{"compound": "Mn5AgGe4", "space_group": "P31m", "method": "DFT (r2SCAN)", "V/N [Å³/atom]": 15.1}
{"compound": "LiMnPb3S9Ta4", "space_group": "R3m", "method": "r2SCAN+rVV10", "V/N [Å³/atom]": 20.0}
{"compound": "ZrGa3 intermetallic", "space_group": "I4/mmm", "system": "no spin", "method": "DFT (r2SCAN)", "V/N [Å³/atom]": 17.2, "measured": "ZrGa3 (I4/mmm): volume = 17.21 Å³/atom (diffraction)"}
{"compound": "Ti2Mn4NiAl3 intermetallic", "space_group": "R-3m", "method": "DFT (PBEsol)", "V/N [Å³/atom]": 12.4}
{"compound": "calcium boride Ca7B2", "space_group": "C2/m", "method": "DFT (r2SCAN)", "V/N [Å³/atom]": 32.5}
{"compound": "cobalt titanium nitride CoTi2N2", "space_group": "P4/nmm", "method": "DFT (r2SCAN)", "V/N [Å³/atom]": 9.9}
{"compound": "gallium tin vanadium oxide Ga2SnVO4", "space_group": "C2/m", "method": "r2SCAN+U+rVV10", "V/N [Å³/atom]": 14.5}
{"compound": "Si3As2S3", "space_group": "C2", "method": "DFT (r2SCAN)", "V/N [Å³/atom]": 22.1}
{"compound": "FIn2Li3Se4", "space_group": "P21", "method": "DFT (r2SCAN)", "V/N [Å³/atom]": 23.2}
{"compound": "rhodium vanadium telluride RhVTe2", "space_group": "P-3m1", "method": "r2SCAN+rVV10", "V/N [Å³/atom]": 20.8}
{"compound": "As3K2LiO9", "space_group": "Pn-3", "method": "DFT (r2SCAN)", "V/N [Å³/atom]": 11.6}
{"compound": "Nd2TiVO6", "space_group": "P21/c", "method": "DFT (r2SCAN)", "V/N [Å³/atom]": 12.0}